Calculated properties

Calculations on Si-III (pressurized to 3 GPa) with EDIP (force field) (remark: without LO-TO splitting) yield a highest zone-center phonon frequency of 550 cm-1. In experiments on Si (Fd-3m) at ambient pressure, the highest zone-centre phonon is 520.9 cm⁻¹ (Raman).
With DFT-PBEsol, we obtain for GaAl2N3 (space group P3m1) (+1.5% biaxial strain in the (10-10) plane, other dimensions held) a mean distance to the nearest neighbour of 1.918 Å, a shortest distance from N to its first shell of neighbours of 1.910 Å and a longest distance from N to its first shell of neighbours of 1.980 Å.
Calculations on a 2D form of TiSe2 (under an in-plane biaxial strain of -0.5%) with PET-OMat-S (machine-learned potential) yield an energy relative to the unstrained cell of 0.399 meV/atom and a mean in-plane stress, positive in tension of -0.364 N/m.
Calculations on HfTiC (space group R3m) with MACE-MPA-0 (machine-learned potential) yield a shear modulus (Hill average) of 62.77 GPa, a Young's modulus (Hill average) of 164.3 GPa, an elastic constant C11 of 296.3 GPa, an elastic constant C12 of 100.1 GPa, an elastic constant C13 of 75.45 GPa and an elastic constant C33 of 214.6 GPa.
Calculations on CoGe (space group P2_13) (cell parameters taken from CoSi) with DFT-PBE yield a mean distance to the nearest neighbour of 2.319 Å and a mean distance from the Ge site to its 13 nearest neighbours of 2.545 Å.
With DFT-PBEsol, we obtain for Ti2S3O (space group Amm2) (-0.8% [010] uniaxial strain) a longest distance from O to its first shell of neighbours of 2.040 Å and a mean transverse strain of 0.132 %.
Calculations on a 2D form of ordered InSe0.5S0.5 with HSE06@PBE (remark: doubtful) yield an electron affinity of 4.18 eV.
Calculations on ordered In0.5Al0.5P (space group Cm) with DFT-PBEsol yield a volume of 22.8 Å³/atom.
With DFT (r2SCAN), we obtain for Sr2PtTeO6 (space group C2/m) a volume of 16.1 Å³/atom.
With r²SCAN+D3(BJ), we obtain for ordered AlP0.5As0.5 (space group R3m) a volume of 21.4 Å³/atom.
With DFT-PBE, we obtain for BaNCTeCl (space group P21/m) (+2.4% biaxial strain in the (100) plane) (remark: doubtful) a hole mass (harmonic mean over directions) of 1.785 m_e.
Calculations on CdZnSSe (space group Pmm2) with DFT (r2SCAN) yield a hole mass (harmonic mean over directions) of 0.323 m_e.
Calculations on AgNO3 (space group R3m) with DFT-PBE yield a mean electron effective mass of 0.95 m_e.
With DFT-PBEsol, we obtain for PbSiGe2 (space group P-4m2) (+1% uniaxial strain along [110], other dimensions held) an energy relative to the unstrained cell of 0.704 meV/atom and a uniaxial stress, positive in tension of 0.841 GPa.
With WC, we obtain for CuZn (space group Pm-3m) (cell parameters taken from AuZn) a bulk modulus of 34 GPa. Measurements on unstrained CuZn (Pm-3m) find a bulk modulus of 116 GPa.
With PET-OMat-S (machine-learned potential), we obtain for CuHfTiBi3 (space group Pmm2) a bulk modulus of 73 GPa.
With hybrid DFT (HSE06), we obtain for Ba2BiNbO6 (space group Fm-3m) a calculated smallest direct gap of 3.272 eV. As measured, Ba2BiNbO6 (double perovskite, R-3) has a smallest direct gap of 3.24 eV (film, UV-vis transmission and reflection).
Calculations on ordered Ga0.75Al0.25P (space group Cm) (+2% isotropic strain within the (010) plane) with DFT-PBEsol yield a hole mass (harmonic mean over directions) of 0.233 m_e, an energy relative to the unstrained cell of 8.720 meV/atom and a mean in-plane stress, positive in tension of 3.498 GPa.
With DFT-PBEsol, we obtain for Ca3Mn2O7 (space group Cmc21) (+3% uniaxial strain along [001]) a mean electron effective mass of 1.38 m_e.
Calculations on RhTe2 (space group Pnnm) with DFT-PBEsol yield a density of 8.457 g/cm³, a mean distance to the nearest neighbour of 2.640 Å, a lattice constant a of 5.396 Å, a lattice constant b of 6.402 Å, a lattice constant c of 4.071 Å and a mean distance from the Rh site to its 6 nearest neighbours of 2.655 Å. Measurements on RhTe2 (pyrite, Pa-3) find a density of 8.84 g/cm³ (polycrystal).
Calculations on 3R-MoS2 (space group R3m) with PET-OMat-S+D3(BJ) (machine-learned potential) yield a lowest optical phonon at the zone centre (negative if imaginary) of 283.7 cm⁻¹.
With DFT-PBEsol, we obtain for Hg3BN3 (space group P4/mmm) a lowest optical phonon at the zone centre (negative if imaginary) of 22.86 cm⁻¹.
With DFT (LDA), we obtain for Sn2Ge2SeS2Te (space group Pm) (-0.8% [001] uniaxial strain) a mean electron effective mass of 0.44 m_e.
With HSE06@PBE, we obtain for ordered Ga1.5Al0.5O3 (space group Cm) a calculated band gap of 4.53 eV. In experiments on Ga1.5Al0.5O3 (alloy, monoclinic beta, C2/m), the band gap is 5.15 eV (film, XPS energy loss onset).
Calculations on AuNiF3 (space group R-3) with PBE+U yield a formation energy of -1.55 eV/atom.
Calculations on RuNiGe2 (space group P21) (-3% biaxial strain in the (010) plane) with DFT-PBE yield an energy relative to the unstrained cell of 17.52 meV/atom and a mean in-plane stress, positive in tension of -6.730 GPa.
Calculations on Ta2O5 (space group Pbam) with AM05 (remark: doubtful: it includes the strain energy of another functional's geometry) yield an energy relative to the Pmm2 structure of 26.91 meV/atom.
With DFT-PBE, we obtain for rutile (TiO2) a density of 4.144 g/cm³, a mean distance to the nearest neighbour of 1.959 Å, a lattice constant a of 4.646 Å, a lattice constant c of 2.965 Å and a shortest distance from Ti to another atom of 1.959 Å. Experiment gives TiO2 (P42/mnm) a density of 4.26 g/cm³ (rutile, white pigment) and a = 4.593, c = 2.961 Å (rutile).
Calculations on fcc In with MACE-MPA-0 (machine-learned potential) yield a bulk modulus of 29 GPa. In experiments on In (tetragonal, I4/mmm), the bulk modulus is 41.1 GPa (298 K).
With AM05, we obtain for Cu3Au-type ZnPt3 (cell parameters taken from NiPt3) a calculated band gap of 0.00 eV.
With DFT-PBE, we obtain for V4Co2B (space group Fd-3m) a lattice constant a of 10.98 Å.
With DFT-PBE, we obtain for β-Si3N4 (space group P63/m) (started as P63) a bulk modulus of 235 GPa. When it is measured, the bulk modulus is 234 GPa (β, ceramic, hot-pressed, textured).